Computed values

r2SCAN+rVV10 gives La3YSb4Te4 in Pm a ΔHf of -1.4 eV per atom.

DFT (r2SCAN) gives chalcopyrite cadmium germanium phosphide a ΔHf of -0.2 eV per atom. When CdGeP2 (I-42d) is measured, the formation enthalpy is -97.2 kJ/mol, or -0.252 eV/atom.

r2SCAN+rVV10 predicts that ZrTeSe2 in P21/m has a ΔHf of -1.1 eV per atom.

HSE06, on the structure from r2SCAN, of the electrons alone, at long wavelengths gives KAsP2O7 in P-1 a birefringence at the HSE06 level of 0.165 and a n (HSE06) of 1.557.

DFT (r2SCAN) gives the Sc6Al2N (110) surface in Fm-3m an E_vac − EF of 3.4 eV.

Boltzmann equation in r2SCAN predicts that Ba4CaCo2N4 in P21/c (temperature: 300) (remark: without scattering by spins) has a κl,avg (300 K, phonon BTE, r2SCAN) of 1.17 W/m·K, a lowest principal lattice thermal conductivity at 300 K from the phonon Boltzmann equation with r2SCAN force constants of 1.01 W/m·K and a κL,max/κL,min at 300 K (r2SCAN, BTE) of 1.37.

DFT (r2SCAN) predicts that monoclinic GaAlO3 has an interband spacing to the next-higher band at the electron band edge of 2.31 eV, a smallest energy separation to the next band among states near the valence band maximum of 0.32 eV, a mh* along the lightest direction of 2.16 mₑ, a maximum eigenvalue of the hole effective-mass tensor of 6.71 mₑ, an abs(Ev↑ − Ev↓) of 0.00 eV and a vertical energy spacing from the valence band edge to the next band below of 0.68 eV.

DFT-PBEsol gives Ca6Ta7N14 in R-3 a ΔHf of -1.4 eV per atom.

r2SCAN+U predicts that Mn2HF3 in C2/m has a magnetization M of 0.0 μB per atom.

DFT (r2SCAN) predicts that CaB2C14 in Cmmm has a magnetization M of 0.0 μB per atom.

an optimally tuned hybrid with spin-orbit coupling gives magnesium telluride in F-43m a computed energy gap of 3.9 eV. As measured, it has a band gap of 3.5 eV (quoted in the Experimental column of Table 1).

r2SCAN+rVV10 gives the (331) surface of SF4 in Fdd2 a surface energy per unit area of 0.1 J/m2.